Calculated properties

With PET-OMAD-S (machine-learned potential), we obtain for gamma-TiCu (space group P4/nmm, tetragonal) ((100) in-plane biaxial strain of +2.4%) an energy relative to the unstrained cell of 7.414 meV/atom and a mean in-plane stress, positive in tension of 3.492 GPa.
Calculations on Hf₅ScRu₄Ga₂ (space group I4/mmm, tetragonal) with PET-OMat-S (machine-learned potential) yield a bulk modulus of 147 GPa.
Calculations on Rb₃WO₃F₃ (space group R3, rhombohedral) with CHGNet 0.3.0 (machine-learned potential) yield a lowest optical phonon at the zone centre (negative if imaginary) of 43.41 cm⁻¹.
Calculations on Cd₂Hg₂ZnSe₅ (space group R3m, rhombohedral) with r2SCAN (remark: doubtful) yield a lattice thermal conductivity along the c axis at 300 K of 0.524 W/(m K).
Calculations on MgIn₂GeO₆ (space group R3, rhombohedral) with TASK yield a hole mass (harmonic mean over directions) of 2.142 m_e.
With HSE12s, we obtain for GeSi₃C₃Sn (space group Cm, monoclinic) ((010) in-plane biaxial strain of +1%) a calculated smallest direct gap of 0.713 eV.
Calculations on Ca₃SnTe₄ (space group I-42m, tetragonal) with HSE06 yield a calculated smallest direct gap of 2.187 eV and a hole mass (harmonic mean over directions) of 0.995 m_e.
Calculations on Sc₂Zn₃Ge (space group R-3m, rhombohedral) with r2SCAN yield a resistivity times mean free path, ρλ (along c) of 15.68 10⁻¹⁶ Ω m².
Calculations on barium disulfide (space group Immm, orthorhombic) ((010) in-plane biaxial strain of +2.4%) with MACE-MPA-0+D3(BJ) (machine-learned potential) yield a volume of 31 Å³/atom. In the lab, unstrained BaS2 (C2/c) shows a volume of 29.04 Å³/atom (diffraction).
Calculations on HgGaAlS₃Se (space group P1, triclinic) ((010) in-plane biaxial strain of -1%) with HISS yield a calculated band gap of 3.0 eV.
With Tersoff (force field), we obtain for GeSi₇ (space group I-42m, tetragonal) ((001) in-plane biaxial strain of +3%) an energy relative to the unstrained cell of 15.58 meV/atom and a mean in-plane stress, positive in tension of 3.999 GPa.
Calculations on YAlN2 (space group P2/m) with PBEsol yield a hole mass (harmonic mean over directions) of 0.392 m_e, a shear modulus (Hill average) of 112.5 GPa, a Young's modulus (Hill average) of 279.8 GPa, a Poisson's ratio (Hill average) of 0.243 and a longitudinal speed of sound in a polycrystal of 8.000 km/s.